Simulation summary

C6H12S2 [P-1] | HSE06+D3(BJ) | calculated smallest valence-to-conduction band gap at the same k-point 3.412 eV
α-PbO2-type stannic oxide, uniaxial [001] strain of -1.2% | HSEsol | calculated smallest valence-to-conduction band gap at the same k-point 3.133 eV | median energy of optical transitions 10.95 eV; vs expt.: SnO2 (Pbcn): band gap 3.74 eV (film, optical transmission)
C5H4N2O3Se2 [P-1] | r²SCAN+D3(BJ) | calculated smallest valence-to-conduction band gap at the same k-point 2.483 eV
3R-WS2 [R3m], +1.5% uniaxial strain along [1-100] | r²SCAN+D3(BJ) | calculated smallest valence-to-conduction band gap at the same k-point 1.873 eV; vs expt.: unstrained WS2 (3R, R3m): smallest direct gap 2.06 eV (77 K, A exciton transition energy, exciton binding not added)
Mg4Zn2S3Te3 [P3m1], on the lattice of Cd4Zn2S3Te3 | r²SCANh | calculated smallest valence-to-conduction band gap at the same k-point 2.368 eV
SrSiO3 [Pm-3m], -1.5% biaxial strain in the (001) plane, other dimensions held | r²SCAN0 | calculated smallest valence-to-conduction band gap at the same k-point 7.502 eV | E_strained − E_unstrained 8.458 meV atom⁻¹ | direction-averaged in-plane stress σ_ip (positive for tension) -9.197 GPa
C9H4Cl3IO [P-1], pressurized to 1.5 GPa | rVV10 | calculated smallest valence-to-conduction band gap at the same k-point 3.177 eV
C21H12OSe2 [P2/c] | DSH (remark: doubtful: the cells may differ in a second way, such as a distortion that only some of them made, so their differences needn't come from the stated change) | calculated smallest valence-to-conduction band gap at the same k-point 2.378 eV
SnGeSeTe [R3m], -2% isotropic strain within the (10-10) plane | HSE06 | calculated smallest valence-to-conduction band gap at the same k-point 0.505 eV | E_strained − E_unstrained 4.993 meV atom⁻¹ | direction-averaged in-plane stress σ_ip (positive for tension) -1.387 GPa
Mg2CdSn3O6 (magnesium cadmium tin oxide) [Cm], shear strain of +4.5% between the [100] and [010] directions | vdW-DF2 | calculated smallest valence-to-conduction band gap at the same k-point 1.546 eV
ScSiTe3 [P-31m] | HSE06+D3 | calculated smallest valence-to-conduction band gap at the same k-point 1.668 eV | shear modulus (VRH average) 13.68 GPa | polycrystalline Young's modulus (Hill) 33.43 GPa | C11 76.06 GPa | C12 16.08 GPa | C13 5.54 GPa
GaScN2 [P-3m1] | HSE06 | calculated smallest valence-to-conduction band gap at the same k-point 3.116 eV
Ca2BiNbO6 (calcium bismuth niobium oxide) [C2/m], uniaxial [010] strain of -3% | DD-r²SCANH | calculated smallest valence-to-conduction band gap at the same k-point 3.474 eV
Ca2BO3F [R-3c], constrained to the Cd2BO3F lattice | r2SCAN | calculated smallest valence-to-conduction band gap at the same k-point 4.299 eV
LuMgF5 [C2/c] | PBEsol | calculated smallest valence-to-conduction band gap at the same k-point 6.489 eV
B2Cl3I3 [P-6], pressurized to 1.5 GPa | B3LYP | calculated smallest valence-to-conduction band gap at the same k-point 3.983 eV
NiZnGe6N6 [Fm-3m] | r2SCAN | calculated smallest valence-to-conduction band gap at the same k-point 0.347 eV
CdPb3Zn4Se8 (cadmium lead zinc selenide) [P3m1] | vdW-DF3-opt2 (remark: doubtful: the gap is so narrow that the bands may be crossed or inverted) | calculated smallest valence-to-conduction band gap at the same k-point 0.413 eV
C2I6Se [P2_1/m], pressurized to 3 GPa | B3LYP (remark: doubtful) | calculated smallest valence-to-conduction band gap at the same k-point 0.930 eV
zinc nitride [R-3c] | HSE12 | calculated smallest valence-to-conduction band gap at the same k-point 1.361 eV; vs expt.: Zn3N2 (Ia-3): optical gap 1.25 eV (film, optical transmission)
Mg3Cd2HgSe6 (magnesium cadmium mercury selenide) [P3m1] | PBEsol | calculated smallest valence-to-conduction band gap at the same k-point 0.727 eV
AuGaS2 [I-42d] | HSE06 | calculated smallest valence-to-conduction band gap at the same k-point 1.046 eV | orientationally averaged effective hole mass (harmonic average) 0.363 mₑ
Sn2SeTe [Cm], uniaxial [100] strain of +1% | HSE06 | calculated smallest valence-to-conduction band gap at the same k-point 1.058 eV
rubidium fluosilicate [Fm-3m], constrained to the Cs2SiF6 lattice | GW (G0W0@PBE) | calculated smallest valence-to-conduction band gap at the same k-point 10.76 eV